We ran r2SCAN on WGeSi (Fdd2) and found that its calculated band gap is 0.00 eV.
When D022 niobium trialuminide (at p = 15 GPa) is calculated with PBEsol, the calculated band gap is 0.00 eV. In experiments on NbAl3 (tI8 (Al3Ti type), I4/mmm) at ambient pressure, the band gap is 0 eV (a metal, no gap).
When rhombohedral tetraaluminium tricarbide (R-3m) ([0001] axis strained by +2.4%, remaining dimensions unchanged) is calculated with r2SCAN, the calculated band gap is 1.65 eV. In the lab, unstrained Al4C3 (R-3m) shows a band gap of 3.0 eV (approximate value).
We ran HSE06 on B3As2N (P3m1) and found that its calculated band gap is 0.38 eV.
When zirconium(III) nitride (Fm-3m) (in the TiN lattice) is calculated with rev-vdW-DF2, the calculated band gap is 0.00 eV. Experiment gives unstrained ZrN (NaCl type, Fm-3m) a band gap of 0 eV (a metal, no gap).
When w-BN (P63mc) (at 6 GPa) is calculated with GW (G₀W₀@PBE), the calculated band gap is 6.70 eV. Experimentally, BN (hexagonal, P63/mmc) at ambient pressure has a band gap of 6.4 eV (approximate).
We ran r2SCAN0 on copper monobromide (P63mc) and found that its calculated band gap is 3.22 eV. As measured, CuBr (γ, F-43m) has a band gap of 3.08 eV (0 K, direct).
We ran BLYP+D3(BJ) on hexagonal dilithium peroxide (at p = 3 GPa) and found that its calculated band gap is 1.91 eV. In the lab, LiO (P63/mmc) at ambient pressure shows an optical gap of 3.0 eV (powder, 295 K, UV/Vis diffuse reflectance).
When alpha-caesium chloride is calculated with GW (G₀W₀@PBE), the calculated band gap is 7.87 eV. Experimentally, it has a band gap of 8.3 eV (CsCl type, mostly low-temperature values).
When MgPb2S2Se (I4/mmm) is calculated with r2SCAN, the calculated band gap is 1.37 eV.
We ran HSE06@PBE on 2H-SnS2 (P-3m1) (-2.25% uniaxial strain along [1-100]) (remark: doubtful: the step to a band edge, which was taken from another method's bands, may not hold here) and found that its calculated band gap is 1.93 eV. In experiments on SnS2 (P-3m1), the band gap is 2.21 eV (single crystal, grown by chemical vapor transport).
When Ca2Pd2Ag (Immm) is calculated with LDA, the calculated band gap is 0.00 eV.
We ran GW (G₀W₀@PBE) on rock-salt magnesium monosulfide and found that its calculated band gap is 4.20 eV.
We ran HSE06@PBE on α-quartz silicon(IV) oxide (biaxially strained by +0.5% in the (0001) plane) and found that its calculated band gap is 7.64 eV. Experiment gives unstrained SiO2 (P3121) a band gap of 8.6 eV (XPS valence edge plus core-level electron energy loss onset).
When rorisite (CaFCl) (P4/nmm) (at 6 GPa) is calculated with GW (G₀W₀@PBEsol), the calculated band gap is 8.59 eV.
We ran PBEsol on indium monophosphide and found that its calculated band gap is 0.57 eV. Measurements on InP (F-43m) find a band gap of 1.34 eV (cubic, 293 K).